C (Fd-3m)
functional: PBEsol
calculated lowest direct band-gap energy E<sub>dir</sub>: 5.562 eV
experimental value: smallest direct gap = 7.3 eV (ultraviolet reflectance with Kramers-Kronig analysis)

aluminium vanadate (P-42<sub>1</sub>m)
functional: PW91
calculated lowest direct band-gap energy E<sub>dir</sub>: 1.083 eV

ordered MgS<sub>0.875</sub>Se<sub>0.125</sub> (P3m1), uniaxially strained by -0.5% along [1-100]
functional: HSE06@PBE
calculated lowest direct band-gap energy E<sub>dir</sub>: 3.505 eV

cesium zirconium iodide (Fm-3m)
functional: PBE0@PBE
calculated lowest direct band-gap energy E<sub>dir</sub>: 3.686 eV

AlAsO4 (P3121), on the lattice of AlPO4
functional: HSE06@PBE
calculated lowest direct band-gap energy E<sub>dir</sub>: 5.998 eV

Zn3SeTe2 (P3m1)
functional: HSE06@PBE
calculated lowest direct band-gap energy E<sub>dir</sub>: 1.462 eV

cubic perovskite STO, uniaxially strained by +2.4% along [110], zero transverse strain
functional: GW (G₀W₀@LDA)
calculated lowest direct band-gap energy E<sub>dir</sub>: 3.598 eV
experimental value: unstrained SrTiO3 (cubic perovskite, Pm-3m): smallest direct gap = 3.75 eV (Γ-Γ)

ordered Sc<sub>0.5</sub>Al<sub>0.5</sub>N (P4/mmm)
functional: GW (G₀W₀@PBE)
calculated lowest direct band-gap energy E<sub>dir</sub>: 1.837 eV

hafnia, nanosheet
functional: r2SCAN
calculated lowest direct band-gap energy E<sub>dir</sub>: 5.674 eV

ordered W<sub>0.5</sub>Mo<sub>0.5</sub>S<sub>2</sub>, nanosheet, strained -1% along both in-plane axes
functional: HSE06@PBE
calculated lowest direct band-gap energy E<sub>dir</sub>: 2.354 eV

InTaCl<sub>8</sub> (P2), biaxially strained by +0.75% in the (010) plane
functional: HSE06@PBE
calculated lowest direct band-gap energy E<sub>dir</sub>: 4.200 eV

ordered Mg<sub>0.5</sub>Zn<sub>0.5</sub>O (P-4m2), +5.4% shear deformation between [100] and [001]
functional: TPSS
calculated lowest direct band-gap energy E<sub>dir</sub>: 2.033 eV
experimental value: Mg0.5Zn0.5O (alloy, P63mc): band gap = 4.5 eV (film)

ScIn<sub>3</sub>O<sub>6</sub> (R3), keeping the In<sub>3</sub>GaO<sub>6</sub> lattice
functional: PBEsol
calculated lowest direct band-gap energy E<sub>dir</sub>: 2.549 eV

NaCuSe (P4/nmm)
functional: HSE06
calculated lowest direct band-gap energy E<sub>dir</sub>: 1.256 eV

ordered Mg<sub>0.5</sub>Cd<sub>0.5</sub>SnO<sub>2</sub> (Pm)
functional: HSE06@PBE
calculated lowest direct band-gap energy E<sub>dir</sub>: 1.994 eV

calcium bromide (P4<sub>2</sub>/mnm), keeping the CaCl<sub>2</sub> lattice
functional: rSCAN
calculated lowest direct band-gap energy E<sub>dir</sub>: 4.857 eV